Crystal; Symmetry; System; Functional; Atomic volume [Å³/atom]; expt.
Y4InGaN2; #187; -; DFT (LDA); 19.4; -
HfPtSe3Te; #8; at 1.5 GPa; r2SCAN+rVV10; 24.2; -
C12H4F4At2O2; #2; -; r2SCAN+D3(BJ); 14.1; -
h-BN; -; -1.2% uniaxial strain along [1-100]; DFT (LDA); 8.7; unstrained BN (P63/mmc): volume = 9.04 Å³/atom (diffraction)
C4H4O2; P21; at 1 GPa; r2SCAN+D3(BJ); 9.1; C4H4O2 (P21) at ambient pressure: volume = 10.67 Å³/atom (226 K, diffraction)
LiICl2; #194; at 1 GPa; hybrid DFT (HSE06); 26.2; -
Hf3SiO; #63; at 3 GPa; DFT (PBEsol); 15.2; -
RbNiSe2; #15; -; DFT (PBEsol); 25.6; -
HfSn2; #63; -; DFT (PBEsol); 22.1; -
Ba2PdSe; R-3m; -; optB86b-vdW; 34.7; -
ErOF; #67; -; PBEsol+U; 11.3; -
Ba2Bi2O5; #14; -; DFT (r2SCAN); 18.8; -
Li2BaSiO4; #121; +1% biaxial strain in the (100) plane; DFT (PBEsol); 12.3; unstrained Li2BaSiO4 (P63cm): volume = 12.55 Å³/atom (298 K, diffraction)
LuAlH6; #166; at 2 GPa; hybrid DFT (HSE06); 7.9; -
Rh2AgGe; #123; P4/mmm order with 33% unlike pairs; SevenNet-l3i5 (machine-learned potential); 15.2; -
Zn4S3Te; #6; -; vdW-DF3-opt2; 21.7; -
AgCu2I4; P-42m; +1% biaxial strain in the (110) plane; MACE-MPA-0 (machine-learned potential); 34.1; -
Cs2TcF6; #164; -; SevenNet-0 (machine-learned potential); 20.2; volume = 18.66 Å³/atom (200 K, diffraction)
Al5PAs4; #166; +3.6% uniaxial strain along [0001]; DFT (r2SCAN); 18.1; -
VCr7; #139; at 6 GPa; hybrid DFT (HSE06); 11.1; -
Ga3B4As4Sb3; #160; -; DFT (PBEsol); 18.8; -
Zr3MoC4; R-3m; -; hybrid DFT (HSE06); 12.1; -
Co2InAg3Al4; #38; -; DFT (PBEsol); 14.8; -
AgGe2Te3; C2/m; Immm order; DFT (r2SCAN); 25.6; -